DFT results

crystal, space group, case, functional, result, expt.
C4 Fe1 Lu2, Ibam, -, r2SCAN+rVV10, density 9.04 g/cm³; energy above competing phases -2 meV/atom; cohesive energy 6.80 eV/atom; states at Fermi level 0.02 per eV per atom, -
LiSrP, P63/mmc, -, r2SCAN+rVV10, formation energy -1.16 eV per atom, -
C40 VSi2, -, -, PBEsol, shear modulus 156 GPa; Young's modulus 367 GPa, "shear modulus 147.9 GPa (single crystal, Hill average of measured single-crystal elastic constants), Young's modulus 342.6 GPa (single crystal, Hill average of measured single-crystal elastic constants)"
Nd2 Pd1 Te3, Pnma, -, r2SCAN+rVV10, bulk modulus 60 GPa, -
Fe2 Si2 Zr1, I4/mmm, -, r²SCAN, density 6.04 g/cm³; energy above competing phases -13 meV/atom; cohesive energy 5.43 eV/atom; states at Fermi level 0.26 per eV per atom, -
Ag2 Ba1 Ge1 S4, I-42m, -, r2SCAN+rVV10, density 4.95 g/cm³; energy above competing phases -31 meV/atom; cohesive energy 4.04 eV/atom, "density 4.898 g/cm³ (tetragonal, calculated from X-ray cell)"
Ga1 Ni2 O4, Fd-3m, -, PBEsol, bulk modulus 207 GPa, -
C1 Fe3 Mo3, Fd-3m, (100) facet, r²SCAN, work function 3.89 eV, -